Compound, Symmetry, Case, Method, Remark, Result, experiment
HfSn2SiO8, Cmmm, +1.5% biaxial strain in the (001) plane, MACE-MPA-0 (machine-learned potential), -, "energy relative to the unstrained cell 4.960 meV/atom; mean in-plane stress, positive in tension 4.511 GPa", -
Pt3IrGe2Si2, Pm, -, PET-OMat-S (machine-learned potential), -, energy of formation -0.57 eV per atom, -
InGaAlP3, "P3m1, trigonal", "(10-10) plane strained biaxially by +2%, remaining dimensions unchanged", DFT-PBEsol, -, mean distance to the nearest neighbour 2.416 Å; shortest distance from In to its first shell of neighbours 2.505 Å; longest distance from In to its first shell of neighbours 2.587 Å, -
Ca2AuAs, "Fm-3m, cubic", (110) plane strained biaxially by +1.5%, DFT-PBEsol, -, "energy relative to the unstrained cell 3.256 meV/atom; mean in-plane stress, positive in tension 1.539 GPa", -
CsPbClBr2, "P4/mmm, tetragonal", -, DFT-PBE, -, volume 41.5 Å³ per atom, -
Li2RhInO4, "P-3m1, trigonal", -, GW (G₀W₀@PBE), -, theoretical smallest direct gap 1.229 eV, -
α-AlF3, R-3c, +1.5% shear strain between [1-100] and [11-20], optB88-vdW, -, energy relative to the unstrained cell 0.563 meV/atom; shear stress 1.111 GPa, -
Au2BiScO4, "P-3m1, trigonal", (0001) plane strained biaxially by +0.75%, DFT-r2SCAN, -, volume 16.1 Å³ per atom, -
KAgSiF6, "F-43m, cubic", -, DFT-PBE, -, energy of formation -2.65 eV per atom, -
LiScS2, "R-3m, rhombohedral", -, DFT-PBEsol, -, shear modulus (Hill average) 40.06 GPa; Young's modulus (Hill average) 98.21 GPa; elastic constant C11 137.9 GPa; elastic constant C12 34.40 GPa; elastic constant C13 27.71 GPa, -
HfTaN2, P-6m2, +0.5% uniaxial strain along [0001], DFT-PBE, -, "density of states within about 0.2 eV of the Fermi level 0.316 states/eV per atom; mean Fermi velocity 4.958 10⁵ m/s; energy relative to the unstrained cell 0.378 meV/atom; uniaxial stress, positive in tension 2.632 GPa", -
Cd2BiAsTe6, "P31m, trigonal", -, DFT-PBE, -, energy of formation -0.06 eV per atom, -
Ga2AlSb3, "I-4m2, tetragonal", -, MACE-MPA-0 (machine-learned potential), -, bulk modulus 50 GPa, -
Hg2NBr (bromide of Millon's base), "R3m, rhombohedral", under 4 GPa, PET-OMat-S+D3(BJ) (machine-learned potential), without LO-TO splitting, top optical phonon 457 cm⁻¹, -
NbW2Mo, "P2/m, monoclinic", -, SevenNet-0 (machine-learned potential), -, energy of formation -0.16 eV per atom, -
WSSe, P-3m1, -, DFT (LDA), -, theoretical band gap 0.67 eV, "WSSe (P3m1): optical gap = 1.84 eV (film, 1 layer, photoluminescence band centre)"
Ba2NbSnO6, "P4/mmm, tetragonal", -, DFT-PBEsol, -, volume 14.3 Å³ per atom, -
LiIrIn2, "Fm-3m, cubic", -, vdW-DF-cx, -, elastic constant C44 73.49 GPa; Poisson's ratio (Hill average) 0.343; longitudinal speed of sound in a polycrystal 3.984 km/s; transverse speed of sound in a polycrystal 1.948 km/s; elastic Debye temperature 252.1 K, -
Hg6SeS2Te3, P31m, -, Stillinger-Weber (force field), -, shear modulus (Hill average) 16.17 GPa; Young's modulus (Hill average) 43.74 GPa; elastic constant C11 69.32 GPa; elastic constant C12 39.08 GPa; elastic constant C13 36.90 GPa; elastic constant C33 79.17 GPa, -
MnFeNi6, "P4/mmm, tetragonal", under 5 GPa, MEAM (force field), -, volume 11.0 Å³ per atom, -
ordered PbZr0.5Ti0.5O3, "Pmm2, orthorhombic", (001) plane strained biaxially by -1.6%, DFT-PBEsol, -, theoretical smallest direct gap 2.278 eV, -
Ag2CoMnO4, "I-4m2, tetragonal", -, DFT-PBEsol, -, density of states within about 0.2 eV of the Fermi level 0.723 states/eV per atom; spin polarisation near the Fermi level -38.31 %; largest spin moment on one atom 3.623 μB, -
Sc5InN6, "P2/m, monoclinic", (001) plane strained biaxially by +2.4%, MACE-MPA-0 (machine-learned potential), -, volume 12.1 Å³ per atom, -
Ge3N4 (germanium nitride), "I-43d, cubic", -, DFT-PBE, doubtful: it includes the strain energy of another functional's geometry, energy of formation 0.08 eV per atom, Ge3N4 (phase not stated): formation enthalpy = -68.2 kJ/mol (298 K)
ordered Ba0.5Sr0.5MnO3, "P4/mmm, tetragonal", fixed BaSrTa2O6 cell, rSCAN, -, theoretical band gap 0.00 eV, -
In2PbP2, Cmcm, -1.6% uniaxial strain along [100], DFT-PBEsol, -, volume 24.0 Å³ per atom, -
GaAl2B3Sb6, "P3m1, trigonal", -, DFT-r2SCAN, -, density 5.228 g/cm³; mean distance to the nearest neighbour 2.407 Å; lattice constant a 4.004 Å; lattice constant c 20.29 Å, -
TiWAl2, "Pmmm, orthorhombic", -, DFT-PBEsol, -, volume 15.3 Å³ per atom, -
Fe6AgSn4, R-3m, -, PET-OMat-S (machine-learned potential), -, elastic constant C44 9.56 GPa, -
ordered Cd0.5Hg0.5Te, "P3m1, trigonal", under 2 GPa, DFT-PBEsol, -, change in volume -4.245 %, -
In6GaP5As2, "I4mm, tetragonal", (001) plane strained biaxially by +1.6%, DFT-PBEsol, "doubtful: the average over energy may be far from the value at the Fermi level itself, and can even change the other way", density of states within about 0.4 eV of the Fermi level 0.467 states/eV per atom, -
Ta2VC3, "P-6, hexagonal", -, PET-OMat-S (machine-learned potential), -, lowest optical phonon at the zone centre (negative if imaginary) 111.5 cm⁻¹, -